Simulation summary

r2SCANh gives rock-salt lithium chloride (Fm-3m) a cell volume per atom of 16.6 Å3/atom. Experiment gives LiCl (Fm-3m) a volume of 17.00 Å³/atom (diffraction).
DFT-HSE06 gives tetragonal spinel zinc manganite (remark: without LO-TO splitting) a maximum zone-center phonon frequency (no LO-TO splitting) of 694 1/cm. When ZnMn2O4 (I41/amd) is measured, the highest zone-centre phonon is 679 cm⁻¹ (tetragonal spinel, ceramic, 300 K, micro-Raman scattering).
vdW-DF3-opt2 gives post-perovskite calcium iridate a length of lattice vector a of 3.183 Å, a b of 9.730 Å and a c of 7.285 Å. As measured, it has a = 3.135, b = 9.877, c = 7.296 Å (100 K, diffraction, on the paper's own axes).
DFT-r2SCAN gives beta-potassium hexafluoroaluminate (I4/m) a length of lattice vector a of 13.286 Å and a c of 8.584 Å.
r2SCAN+D3 gives hexagonal yttrium orthoaluminate a length of lattice vector a of 3.445 Å and a c of 11.345 Å. Experiment gives it a = 3.68, c = 10.52 Å ((1,0)-type).
r2SCAN+D4 gives K3Mo10O30 (C2/m) a cell volume per atom of 14.0 Å3/atom. In experiments on K3Mo10O30 (C2/m), the volume is 14.08 Å³/atom (diffraction).
r2SCAN+U+rVV10 gives CdCl2-type cobalt chloride a spin moment per Co atom of 2.67 Bohr magnetons. In experiments on CoCl2 (R-3m), the ordered moment is 3.1 μB (rhombohedral, for Co, neutron diffraction).
r2SCAN+D3 gives B2 ZrIr a length of lattice vector a of 3.279 Å. Measurements on it find a = 3.318 Å (B2).
revPBE predicts that ScCl3 (R-3) (remark: it relaxed far from the starting structure) has a cell volume per atom of 37.6 Å3/atom. In the lab, ScCl3 (R-3) shows a volume of 26.11 Å³/atom (293 K, diffraction).
HSEsol gives tetragonal lead titanate a length of lattice vector a of 3.818 Å and a c of 4.343 Å. When PbTiO3 (P4mm) is measured, a = 3.903, c = 4.154 Å (tetragonal perovskite, 293 K).
HSEsol predicts that cristobalite-type BPO4 (I-4) has a cell volume per atom of 10.5 Å3/atom. Experiment gives it a volume of 10.38 Å³/atom (diffraction).
MS2 gives K3Ta2AsSe11 (Cc) a formation energy from the elements of -0.77 eV per atom.